Simulation summary

Q: What does r²SCAN+SOC give for CuAu-ordered CuInS2 (P-4m2) (remark: The undoped crystal's own electrons and holes change the coefficient by 10 μV/K or more up to 10¹⁹ per cm³ at 600 K and up to 10²⁰ at 900 K, and the second set's often at heavier doping and lower temperature too. Those values, of which some even have their sign reversed, hang on the gap, and on giving electrons and holes the same relaxation time. r2SCAN usually makes a gap too narrow. HSE06 gives these bands a gap of 1.12 eV)?
A: The σ/τ at zero doping and T = 300 K is 0.0051 ×10¹⁸ per Ω m s, the σ/τ at zero doping and T = 600 K is 0.26 ×10¹⁸ per Ω m s and the σ/τ at zero doping and T = 900 K is 1.1 ×10¹⁸ per Ω m s.

Task: estimate the r²SCAN result for SrAlH5 (Pbcm, no. 57) (at 600 K).
Answer: frequency at which the normalised accumulated lattice thermal conductivity for 100 nm crystallites reaches 50% 70 cm⁻¹ and frequency at which the normalised accumulated lattice thermal conductivity for 100 nm crystallites reaches 90% 564 cm⁻¹

Task: estimate the r²SCAN and r²SCAN+rVV10 result for GeAsS (Pnna).
Answer: highest LO frequency of the IR-active modes 415 cm⁻¹

Q: What does r²SCAN give for LiGeBO4 (I-4, no. 82)?
A: The static relative permittivity is 6.3.
Experiment gives it a static permittivity of 6.28 (polycrystal, 97% dense, Hakki-Coleman microwave resonator).

Task: estimate the r²SCAN result for wurtzite BeS (P63mc).
Answer: highest LO frequency of the IR-active modes 671 cm⁻¹

Task: estimate the r²SCAN+SOC result for p-type conduction in orthorhombic perovskite SrHfO3 (Pnma, no. 62).
Answer: thermoelectric power at 600 K and a carrier density of 1e+18 cm⁻³ 861 μV K⁻¹, thermoelectric power at 600 K and a carrier density of 1e+19 cm⁻³ 663 μV K⁻¹, thermoelectric power at 600 K and a carrier density of 1e+20 cm⁻³ 465 μV K⁻¹ and thermoelectric power at 600 K and a carrier density of 1e+21 cm⁻³ 270 μV K⁻¹

Q: What does r²SCAN give for MgZn2-type ThTc2?
A: The energy of the highest-frequency phonon mode is 32 meV.

Q: What does HSE06+SOC give for BaGaGeH (P3m1, no. 156)?
A: The intrinsic carrier concentration at 600 K is 6.8e+15 per cm³ and the intrinsic carrier concentration at 900 K is 2.7e+17 per cm³.

Q: What does r²SCAN+SOC give for LaSe2 (P4/nmm, no. 129) (remark: The undoped crystal's own electrons and holes change the coefficient by 10 μV/K or more up to 10²⁰ per cm³ at 300 K, up to 10²¹ at 600 K and up to 10²¹ at 900 K, and the second set's often at heavier doping and lower temperature too. Those values hang on the overlap, and on giving electrons and holes the same relaxation time. r2SCAN can close a real gap)?
A: The intrinsic thermopower at 300 K with a scattering rate proportional to the density of states is 2 μV K⁻¹, the intrinsic thermopower at 600 K with a scattering rate proportional to the density of states is 4 μV K⁻¹ and the intrinsic thermopower at 900 K with a scattering rate proportional to the density of states is 7 μV K⁻¹.

Task: estimate the HSE06+SOC result for electrons in CaRh2O4 (Pnma).
Answer: thermoelectric power at 600 K and a carrier density of 1e+18 cm⁻³ -624 μV K⁻¹, thermoelectric power at 600 K and a carrier density of 1e+19 cm⁻³ -428 μV K⁻¹, thermoelectric power at 600 K and a carrier density of 1e+20 cm⁻³ -245 μV K⁻¹ and thermoelectric power at 600 K and a carrier density of 1e+21 cm⁻³ -129 μV K⁻¹

Task: estimate the r²SCAN+U result for MnCrO4 (Cmcm, no. 63) (at 300 K).
Answer: a-axis lattice thermal conductivity 8.3 W/(m·K), b-axis lattice thermal conductivity 5.3 W/(m·K) and κL,c 5.8 W/(m·K)

Task: estimate the r²SCAN result for K2NiP2 (Cmcm).
Answer: ε∞ 7.27, ionic permittivity 4.14, index of refraction 2.70, birefringence magnitude 0.912, normal-incidence reflectance below the band gap 0.211 and electronic polarizability volume 19.7 Å³ per formula unit